Computed values

CrS in P63/mmc
functional: PET-OMat-S (machine-learned potential)
remark: not the ground state
E_form: -0.47 eV per atom
measured: CrS (phase not stated): formation enthalpy -150.5 kJ/mol (298.15 K)

Sr2Bi2S7 in Imma
functional: MS0
remark: doubtful: it includes the strain energy of another functional's geometry
E_form: -0.75 eV per atom

HfTe5 in Cmcm, +1.5% uniaxial strain along [001]
functional: r2SCAN+D3(BJ)
remark: doubtful
cell length b: 14.72 Å
measured: HfTe5 (Cmcm): a = 3.971, b = 14.499, c = 13.729 Å (295 K, powder diffraction, on the paper's own axes)

CaSn2Se3 in P-3m1
functional: r2SCAN
V/N: 27.4 Å³/atom